Simulation summary

Q: What does DFT (PBEsol) give for lithium tantalate (LiTaO3) (space group Cmmm)?
A: The volume per atom is 13 A^3/atom.
When LiTaO3 (R3c) is measured, the volume is 10.56 Å³/atom (diffraction).

Task: estimate the DFT (PBEsol) result for SrLaCuS3 (space group Cmcm) (+1.6% strain applied along the [010] axis).
Answer: volume per atom 23 A^3/atom

Task: estimate the PET-OMAD-S (machine-learned potential) result for hexagonal titanium diboride.
Answer: volume per atom 8 A^3/atom
Experimentally, TiB2 (P6/mmm) has a volume of 8.55 Å³/atom (diffraction).

Task: estimate the MACE-MPA-0 (machine-learned potential) result for Ta2Ir2Zn (space group P4/mbm).
Answer: volume per atom 17 A^3/atom